Calculated properties

PBEsol predicts that SnPb4S2Se3 [Imm2] has a formation enthalpy of -0.52 eV/atom.
PBEsol gives ScRu2P2 [I4/mmm, No. 139] a lowest optical-branch frequency at the BZ center (negative for an imaginary mode) of 116.2 cm^-1, a phonon contribution to the basal-plane electrical resistivity at 300 K of 26.45 micro-ohm cm, a c-axis electron-phonon resistivity at 300 K of 12.32 micro-ohm cm, an electron-phonon interaction constant lambda of 0.349 and a mean free path le of conduction electrons at 300 K of 8.146 nm.
r²SCAN+D4 predicts that CsRbInGaO4 [I-4, No. 82] has a directional harmonic mean hole mass ⟨1/mh*⟩⁻¹ of 2.239 m_e, a frequency of the highest optical mode at Γ in the computed cell of 743.3 cm^-1 and a mixing energy relative to CsRbGa2O4 and CsRbIn2O4 in the I-4 structure of 6.543 meV per atom.
HSE06 gives Ga2AlPSb2 [Imm2] (remark: doubtful: it includes the strain energy of another functional's geometry) a formation enthalpy of -0.32 eV/atom.
PBEsol predicts that Hg3Zn3S5Se [P3m1, No. 156] (remark: doubtful: two programs disagree under PBEsol) has an average volume per atom of 22.7 A^3/atom.
PBEsol predicts that FePtAl2 [P4/mmm, No. 123] has an average volume per atom of 12.7 A^3/atom.
PBEsol gives WAl2 [Cmcm, No. 63] a formation enthalpy of -0.10 eV/atom.
BLYP predicts that MgPt2Ga [P4/mmm] (remark: doubtful: it includes the strain energy of another functional's geometry) has a formation enthalpy of -0.71 eV/atom.
r²SCAN predicts that AuSnSb [P3m1, No. 156] (under an applied pressure of 1.5 GPa) has a lowest optical-branch frequency at the BZ center (negative for an imaginary mode) of 91.54 cm^-1.
PET-OMat-S (machine-learned potential) predicts that half-Heusler TiPtGe [F-43m, No. 216] ((001) in-plane biaxial strain of -0.8%) (remark: without LO-TO splitting) has a highest phonon wavenumber at q = 0 (without LO–TO splitting) of 238 cm^-1.
rev-vdW-DF2 gives ZrS2 [R-3m, No. 166] (under an applied pressure of 0.5 GPa) a lowest optical-branch frequency at the BZ center (negative for an imaginary mode) of 150.6 cm^-1.
PBEsol gives Mo2WRu3Ni6 [C2/m, No. 12] a speed of sound (longitudinal, polycrystalline) of 6.302 km/s, a vt (polycrystal) of 3.381 km/s and an elastic-constant Debye temperature TD of 486.8 K.
r²SCAN gives KNaBa2Br6 [R3] (-1.5% biaxial strain in the (0001) plane) a static dielectric constant ε0 of 5.8.
SevenNet-l3i5 (machine-learned potential) predicts that LaLuO3 [P-6m2, No. 187] has a formation enthalpy of -3.30 eV/atom.
LDA predicts that GeS2 [P41212] has a theoretical bandgap energy of 1.52 eV. Experimentally, GeS2 (amorphous, glass) has an optical gap of 3.2 eV (approximate).
r²SCAN+D3(BJ) gives AgCu5 [P4/mmm, No. 123] (under an applied pressure of 5 GPa) an average volume per atom of 11.9 A^3/atom.
r²SCANh predicts that ScAuGe [F-43m, No. 216] (-1.6% axial strain in the [111] direction) has a theoretical bandgap energy of 0.59 eV.
PET-MAD-S 1.6 (machine-learned potential) gives Ba2GeO4 [I4/mmm, No. 139] an average volume per atom of 14.9 A^3/atom.
PBEsol predicts that PdSnTe2 [R-3m, No. 166] has a lowest optical-branch frequency at the BZ center (negative for an imaginary mode) of 86.34 cm^-1, a phonon contribution to the basal-plane electrical resistivity at 300 K of 15.85 micro-ohm cm, a c-axis electron-phonon resistivity at 300 K of 13.51 micro-ohm cm, an electron-phonon interaction constant lambda of 0.579 and a mean free path le of conduction electrons at 300 K of 7.040 nm.
HSE06 predicts that powellite (CaMoO4) (under uniaxial strain of +3% in the [110] direction, other dimensions fixed) has a mean NN distance of 1.880 angstrom, a shortest center-to-vertex distance in the Mo coordination polyhedron of 1.764 angstrom and a distance from Mo to its farthest first-shell neighbor of 1.765 angstrom.
PET-MAD-S 1.6 (machine-learned potential) gives Hg2SnGeAsP3 [P1, No. 1] a formation enthalpy of -0.01 eV/atom.
r²SCAN gives CdGaSbS [R3m, No. 160] a theoretical bandgap energy of 0.53 eV.
r²SCAN+rVV10 gives BN [Fmm2, No. 42] ((010) in-plane biaxial strain of +2%) an average volume per atom of 9.2 A^3/atom. Experiment gives unstrained BN (F-43m) a volume of 5.91 Å³/atom (diffraction).
PBEsol gives Mn3FeAl4 [P4/mmm] a lowest optical-branch frequency at the BZ center (negative for an imaginary mode) of 129.0 cm^-1.
HSE06 predicts that Ti2Co2NiAl [P2/m] has a N(E) within ~0.4 eV of EF of 0.315 states/eV per atom.
SevenNet-l3i5 (machine-learned potential) predicts that GaAuBi2 [R3m] has a G_Hill of 4.12 GPa, a Young's modulus (Voigt–Reuss–Hill average) of 11.97 GPa, an elastic stiffness c11 of 45.06 GPa, an elastic stiffness c12 of 35.20 GPa, an elastic stiffness c13 of 41.77 GPa and an elastic stiffness c33 of 56.46 GPa.
PBEsol gives AgNi2Cu3 [P6/mmm] an average volume per atom of 12.7 A^3/atom.
PBEsol predicts that ScTiN [P3m1] has an average volume per atom of 13.8 A^3/atom.
r²SCAN gives CsScGeBr6 [P312, No. 149] (under an applied pressure of 4 GPa) a volume change of -19.75 %.
r²SCAN+SOC predicts that SrCaAu2Zn [Imm2] (+2% uniaxial strain along [001]) has an average volume per atom of 24.6 A^3/atom.
PET-OMat-S (machine-learned potential) gives V4CP2N [P-3m1, No. 164] a bulk modulus B0 of 209 GPa.
r²SCAN predicts that Fe2Rh [Fd-3m, No. 227] has a cell length a of 6.736 angstrom, a ρ_calc of 9.328 g/cc and a mean NN distance of 2.518 angstrom.